TaVC2 in P4/mmm, #123 by PET-OMat-S (machine-learned potential) (remark: without LO-TO splitting) => maximum zone-center phonon frequency (no LO-TO splitting) 674 cm⁻¹
Cd2CaAs2 in P-3m1, #164 by PBE (remark: without LO-TO splitting) => maximum zone-center phonon frequency (no LO-TO splitting) 178 cm⁻¹
InGa5As6 in P3m1, -3% uniaxial strain along [0001], other dimensions held by MACE-MPA-0+D3(BJ) (machine-learned potential) (remark: without LO-TO splitting) => maximum zone-center phonon frequency (no LO-TO splitting) 272 cm⁻¹
MnV2Si in Fm-3m, #225 by MACE-MPA-0 (machine-learned potential) (remark: without LO-TO splitting) => maximum zone-center phonon frequency (no LO-TO splitting) 317 cm⁻¹
TiHf2S3Se3 in P3m1, #156 by PET-OMAD-S+D3(BJ) (machine-learned potential) (remark: without LO-TO splitting) => maximum zone-center phonon frequency (no LO-TO splitting) 341 cm⁻¹
HfSi5N8 in R-3m, #166 by GFN1-xTB (tight binding) (remark: without LO-TO splitting) => maximum zone-center phonon frequency (no LO-TO splitting) 759 cm⁻¹
trigonal Se in P3221, #154, biaxially strained by -3.6% in the (0001) plane by LDA (remark: without LO-TO splitting) => maximum zone-center phonon frequency (no LO-TO splitting) 190 cm⁻¹ [expt.: unstrained Se (P3221): highest zone-centre phonon 237 cm⁻¹ (Raman-active A1 mode)]
ordered Cs0.5Li0.5TaO3 in Pmm2, #25 by SevenNet-0 (machine-learned potential) (remark: without LO-TO splitting) => maximum zone-center phonon frequency (no LO-TO splitting) 895 cm⁻¹
NbAlO4 in Cmmm, #65, biaxially strained by -1% in the (001) plane by PBE (remark: without LO-TO splitting) => maximum zone-center phonon frequency (no LO-TO splitting) 822 cm⁻¹
Ga2Ca in P63/mmc, #194 by PBEsol (remark: without LO-TO splitting) => maximum zone-center phonon frequency (no LO-TO splitting) 239 cm⁻¹
YSiGeTaO8 in I-4m2, #119 by SevenNet-0 (machine-learned potential) (remark: without LO-TO splitting) => maximum zone-center phonon frequency (no LO-TO splitting) 872 cm⁻¹
CdMgSSe in Cm by PET-OMat-S (machine-learned potential) (remark: without LO-TO splitting) => maximum zone-center phonon frequency (no LO-TO splitting) 330 cm⁻¹